Q: What does PBEsol give for Ti4CN3 in C2/m, monoclinic?
A: The DOS within ~0.2 eV of E_F is 0.361 states/eV per atom.

Task: estimate the LDA result for Co2Cu3 in R-3m (+1.5% biaxial strain in the (0001) plane).
Answer: DOS within ~0.2 eV of E_F 0.980 states/eV per atom, spin polarization P close to the Fermi level -61.04 % and maximum spin magnetic moment on a single atom 1.454 Bohr magnetons

Q: What does PBE give for copper(I) phosphide in P-3m1, trigonal?
A: The DOS within ~0.2 eV of E_F is 0.213 states/eV per atom.

Task: estimate the PBE result for bismuth-IV in Cmce, orthorhombic (under biaxial strain of +0.8% in the (001) plane).
Answer: DOS within ~0.2 eV of E_F 0.525 states/eV per atom

Q: What does WC give for Zn2AsI in R-3m, rhombohedral?
A: The DOS within ~0.2 eV of E_F is 0.253 states/eV per atom and the average band velocity magnitude at E_F is 6.691 10⁵ m/s.

Q: What does r²SCAN give for L12 Fe3Ge?
A: The DOS within ~0.2 eV of E_F is 0.394 states/eV per atom, the average band velocity magnitude at E_F is 5.310 10⁵ m/s, the spin polarization P close to the Fermi level is 6.73 % and the maximum spin magnetic moment on a single atom is 2.710 Bohr magnetons.
Measurements on it find an ordered moment of 2.2 μB (for Fe, by magnetisation measurements).

Task: estimate the PBEsol result for ordered Hf0.5Zr0.5 in P-6m2, hexagonal.
Answer: DOS within ~0.2 eV of E_F 0.902 states/eV per atom and average band velocity magnitude at E_F 3.057 10⁵ m/s

Task: estimate the optB88-vdW result for SnAu3Pd in P3m1, trigonal.
Answer: DOS within ~0.2 eV of E_F 0.421 states/eV per atom